First-principles data

With HSEsol, we obtain for VCu2 intermetallic (space group Cmcm) (lattice fixed to that of VAu2) a calculated band gap of 0.00 eV.
With AM05, we obtain for La2Pt2Al intermetallic (space group Immm) (lattice fixed to that of La2Ni2Al) a calculated band gap of 0.00 eV.
With HSE, we obtain for ZrCoGa5 intermetallic (space group P4/mmm) a calculated band gap of 0.00 eV.
With GW (G0W0@r²SCAN), we obtain for strontium calcium molybdenum oxide (SrCaMo2O8) (space group I-4) a calculated band gap of 5.74 eV.
Calculations on LaZnGa3 intermetallic (space group I-4m2) with r²SCAN yield a calculated band gap of 0.00 eV.
Experiment gives unstrained SiC (6H, P63mc) a band gap of 3.0 eV (300 K, indirect). Calculations on SiC (space group P-6m2) (uniaxial strain ε = -1% along [11-20]) with vdW-DF3-opt1 yield a calculated band gap of 1.57 eV.
Calculations on In3BAl2Sb6 (space group Pmm2) with HISS yield a calculated band gap of 0.71 eV.
Calculations on CaAl2C2 (space group P-3m1) with TASK yield a calculated band gap of 1.50 eV.
Experiment gives CuI (F-43m) a band gap of 2.95 eV. Calculations on copper iodide (CuI) (space group C2/m) with TASK yield a calculated band gap of 2.59 eV.
Calculations on ordered Ga0.5Al0.5N (space group P4/mmm) with optB88-vdW yield a calculated band gap of 0.56 eV.
With HSE, we obtain for nickel palladium boride (Ni5PdB6) (space group Cm) a calculated band gap of 0.00 eV.
Calculations on Pb3STe2 (space group I4/mmm) with HSE yield a calculated band gap of 0.69 eV.
Experiment gives HfS2 (P-3m1) a band gap of 2.02 eV (300 K, transmittance and thermoreflectance). With rev-vdW-DF2, we obtain for HfS2 (space group R-3m) a calculated band gap of 0.86 eV.
Calculations on zinc yttrium oxide (ZnY2O4) (space group Fd-3m) with HSE yield a calculated band gap of 4.25 eV.
With r²SCAN+rVV10, we obtain for YNi3Ag2 intermetallic (space group P6/mmm) a calculated band gap of 0.00 eV.
Calculations on MgPb3Sn2Se6 (space group C2/m) (at 4 GPa) with GGA-PBEsol yield a calculated band gap of 0.00 eV.